## Ge7Si5 (space group P3m1)
GGA-PBE results
remark: doubtful: the gap is so narrow that the bands may be crossed or inverted
computed direct band gap: 0.112 eV

## MgZn3O4 (space group P3m1), uniaxial strain ∥ [0001]: +1.5%
GW (G0W0 from PBEsol) results
computed direct band gap: 2.482 eV
experiment: Mg0.25Zn0.75O (alloy, wurtzite, P63mc): band gap 3.8 eV (film, 300 K, optical absorption)

## SnSe2 (space group I-42d), on the lattice of SnS2
HSE results
computed direct band gap: 2.065 eV
experiment: SnSe2 (phase not stated): smallest direct gap 1.97 eV (single crystal, 77 K, allowed direct transitions, n-type, optical absorption)

## Au6GaAlF12 (space group R-3m), 20 GPa
HSE06@PBE results
computed direct band gap: 1.436 eV

## MgZnO2 (space group P3m1), under biaxial strain of +2% in the (0001) plane
PBE0@PBE results
computed direct band gap: 4.098 eV
experiment: MgZnO2 (alloy, P63mc): band gap 4.5 eV (film)

## RbKHgO2 (space group I4mm), uniaxially strained by +2.4% along [001], zero transverse strain
PBE0@PBE results
computed direct band gap: 4.188 eV

## SnF2 (stannous fluoride) (space group P41212), under biaxial strain of +1% in the (110) plane
PBEsol0 results
computed direct band gap: 5.559 eV

## ScPb2NbO6 (space group Pmm2)
mBJ results
computed direct band gap: 2.808 eV
experiment: ScPb2NbO6 (alloy, Pm-3m): band gap 3.2 eV (optical absorption edge)

## TiSi3O8 (space group P3m1)
revTPSS results
computed direct band gap: 4.555 eV

## LuAgV4O12 (space group P-1)
HSE06+D3(BJ)-ATM results
computed direct band gap: 2.730 eV

## wurtzite ZnS (space group P63mc), started as wurtzite
r²SCAN results
computed direct band gap: 2.600 eV
experiment: band gap 3.91 eV (2H, 2 K, gap at Gamma)

## LiCa4GaAs4 (space group Cm), uniaxial strain ∥ [001]: +2.4%
HSE06@PBE results
computed direct band gap: 0.818 eV

## Sn3ZnO4 (space group R3m), 1 GPa
DFT-LDA results
computed direct band gap: 1.481 eV

## galena (PbS) (space group Fm-3m), -1.2% uniaxial strain along [001]
revPBE results
computed direct band gap: 0.666 eV
experiment: unstrained PbS (rocksalt, Fm-3m): smallest direct gap 0.41 eV (300 K, direct)

## hexagonal diamond silicon (space group P63/mmc)
PBE0 results
computed direct band gap: 2.291 eV
experiment: Si (Fd-3m): smallest direct gap 3.5 eV (approximate value)

## K3B2Nb3O12 (space group P31m)
PBE0@PBE results
computed direct band gap: 5.089 eV

## BaSrHf2O6 (space group I-42m), under biaxial strain of -2% in the (110) plane
PBEsol0 results
computed direct band gap: 6.058 eV

## In2GaAlS6 (space group P-6m2), 2 GPa
DFT-LDA results
computed direct band gap: 0.338 eV

## SnSiS2Se2 (space group C2)
GLLB-SC results
computed direct band gap: 3.016 eV

## RbAlBr4 (space group P21/c)
MS2 results
computed direct band gap: 3.414 eV

## HfSn3O8 (space group I-42m), keeping the HfZr3O8 lattice
GW (G0W0 from PBEsol) results
computed direct band gap: 3.261 eV

## SrPbTi2O6 (space group P4/mmm), +2.25% biaxial strain in the (001) plane
mBJ results
computed direct band gap: 2.823 eV

## Sc2In2GaN5 (space group Cm)
GGA-PBE results
computed direct band gap: 1.914 eV

## Ba2ZrTiO6 (space group Fm-3m)
HSEsol results
computed direct band gap: 3.859 eV